Simulation summary

UN in Fm-3m was studied in LDA (VWN), where its electronic density of states near the Fermi level (within about 0.4 eV) equals 1.957 states/eV per atom, its electron spin polarization in an energy window around EF equals 39.57 % and its largest atomic spin magnetic moment equals 0.850 μ_B. Experiment gives it an ordered moment of 0.75 μB (for U).